Simulation summary

Formula; Space group; Theory; Result; experiment
BiPS4; Ibca; hybrid DFT (HSE06); ΔHf -0.34 eV per atom; -
SnHf2C MAX phase; P63/mmc; BEEF-vdW; V/N 17.6 Å³ per atom; -
alpha-BiB3O6; C2; optB88-vdW; bulk elastic modulus 49 GPa; bulk modulus 38 GPa (high-pressure powder XRD)
CuBaSF; P4/nmm; revTPSS; V/N 18.7 Å³ per atom; -